Computed values

AlCuIr in F-43m
functional: PET-OMAD-S (machine-learned potential)
remark: without LO-TO splitting
highest phonon wavenumber at q = 0 (without LO–TO splitting): 277 cm^-1

MoTaN₂ in P-6m2
functional: r²SCAN
remark: without LO-TO splitting
highest phonon wavenumber at q = 0 (without LO–TO splitting): 590 cm^-1

Sc₃BSn in Pm-3m
functional: PET-OMAD-S (machine-learned potential)
remark: without LO-TO splitting
highest phonon wavenumber at q = 0 (without LO–TO splitting): 481 cm^-1

In2AlAs3 in I-4m2
functional: GGA-PBEsol
remark: without LO-TO splitting
highest phonon wavenumber at q = 0 (without LO–TO splitting): 342 cm^-1

hcp silver in P6₃/mmc, external pressure of 1.5 GPa
functional: EAM (force field)
remark: without LO-TO splitting
highest phonon wavenumber at q = 0 (without LO–TO splitting): 179 cm^-1

delafossite InCuO2 in R-3m
functional: GGA-PBEsol
remark: without LO-TO splitting
highest phonon wavenumber at q = 0 (without LO–TO splitting): 655 cm^-1
lab value: highest zone-centre phonon 678 cm⁻¹ (3-layer polytype, powder, Raman)

Ga₂Al₂La in P-3m1
functional: GGA-PBEsol
remark: without LO-TO splitting
highest phonon wavenumber at q = 0 (without LO–TO splitting): 279 cm^-1

LuYO3 in P3m1
functional: GGA-PBEsol
remark: without LO-TO splitting
highest phonon wavenumber at q = 0 (without LO–TO splitting): 519 cm^-1

zinc-blende aluminum phosphide in F-43m, -0.8% biaxial strain parallel to (110)
functional: PET-OMAD-S (machine-learned potential)
remark: without LO-TO splitting
highest phonon wavenumber at q = 0 (without LO–TO splitting): 439 cm^-1
lab value: unstrained AlP (F-43m): zone-centre TO phonon 54.6 meV (300 K)

rhombohedral antimony, external pressure of 2 GPa
functional: GGA-PBEsol
remark: without LO-TO splitting
highest phonon wavenumber at q = 0 (without LO–TO splitting): 131 cm^-1
lab value: Sb (rhombohedral beta-phase (grey arsenic type), R-3m) at ambient pressure: highest zone-centre phonon 149.2 cm⁻¹ (Raman spectroscopy)

L21 AlNi₂Zr
functional: GGA-PBEsol
remark: without LO-TO splitting
highest phonon wavenumber at q = 0 (without LO–TO splitting): 289 cm^-1

Be₂MgN₂ in P-3m1, +1% axial strain in the [0001] direction
functional: GGA-PBEsol
remark: without LO-TO splitting
highest phonon wavenumber at q = 0 (without LO–TO splitting): 773 cm^-1